Task: estimate the HSE result for CuScF4 (space group P-43m) (at 4 GPa).
Answer: calculated min. direct gap 3.320 eV

Task: estimate the LDA result for HfCl2 (space group Fmm2).
Answer: calculated min. direct gap 1.585 eV

Task: estimate the r²SCAN result for Ag₃AuCd₂O₈ (space group P1̄, no. 2) (-2.4% biaxial strain in the (010) plane).
Answer: calculated min. direct gap 1.034 eV

Q: What does r²SCAN give for La₂AsPO₈ (space group I4̄, no. 82)?
A: The calculated min. direct gap is 5.073 eV.

Q: What does GGA-PBEsol give for Gd2S3-type yttrium sesquioxide?
A: The calculated min. direct gap is 2.651 eV.
Experiment gives Y2O3 (cubic bixbyite, Ia-3) an optical gap of 5.71 eV (powder, diffuse reflectance).

Task: estimate the DD-r2SCANH result for BeSc₂SiN₄ (space group I4̄2m, no. 121).
Answer: calculated min. direct gap 4.352 eV

Q: What does rVV10 give for C4H11NO2 (space group P21/c)?
A: The calculated min. direct gap is 5.041 eV.

Q: What does DSH give for C12H10Cl2HgN2O4 (space group P-1)?
A: The calculated min. direct gap is 5.363 eV.

Q: What does HSE give for silver tetracyanoborate (AgBC₄N₄) (space group P4̄3m, no. 215) (at 1.5 GPa)?
A: The calculated min. direct gap is 6.066 eV.

Q: What does r2SCAN+D3(BJ) give for In₇GaTe₃Se₅ (space group P3m1, no. 156) (-1.5% biaxial strain in the (0001) plane)?
A: The calculated min. direct gap is 0.476 eV.

Task: estimate the MS-B86bl result for Cd₂ZnSe₂Te (space group I4̄m2, no. 119).
Answer: calculated min. direct gap 0.860 eV

Task: estimate the B3PW91 result for InGa₄AlP₆ (space group Pmm2, no. 25) (+3% uniaxial strain along [001], other dimensions held).
Answer: calculated min. direct gap 2.572 eV

Task: estimate the evGW@r2SCAN result for C₈H₁₀BrNO (space group P1̄, no. 2).
Answer: calculated min. direct gap 6.332 eV

Task: estimate the rev-vdW-DF2 result for AsS (space group C2/c).
Answer: calculated min. direct gap 1.478 eV

Q: What does HSE give for AlB₂N₂P (space group P3m1, no. 156)?
A: The calculated min. direct gap is 1.869 eV.

Task: estimate the WC result for PbSb2O6 (space group P-31m) (at 2.5 GPa).
Answer: calculated min. direct gap 2.144 eV

Task: estimate the RS-DDH result for ZrSn₂PtS₈ (space group P3m1, no. 156).
Answer: calculated min. direct gap 1.909 eV

Q: What does MN12-SX give for BiTe₂Cl₄ (space group P1̄, no. 2)?
A: The calculated min. direct gap is 1.812 eV.

Q: What does evGW0@r2SCAN give for Ta₃NbO₁₀ (space group Cm, no. 8)?
A: The calculated min. direct gap is 3.403 eV.

Q: What does PBEsol+D3(BJ) give for C₂₂H₁₂Se₄ (space group P1̄, no. 2)?
A: The calculated min. direct gap is 1.550 eV.

Q: What does sX-LDA give for Al₂Ti₂O₇ (space group C2/c, no. 15)?
A: The calculated min. direct gap is 5.442 eV.

Task: estimate the evGW0@r2SCAN result for C₈H₁₀N₂O₆ (space group P1, no. 1) (at 1.5 GPa).
Answer: calculated min. direct gap 6.409 eV

Q: What does vdW-DF3-opt2 give for Rb2GeBr2I2 (space group I4/mmm) (+2% biaxial strain in the (001) plane)?
A: The calculated min. direct gap is 1.433 eV.

Task: estimate the DD-r2SCANH result for C₁₀H₁₆N₂O₃Se₄ (space group C2/c, no. 15).
Answer: calculated min. direct gap 4.657 eV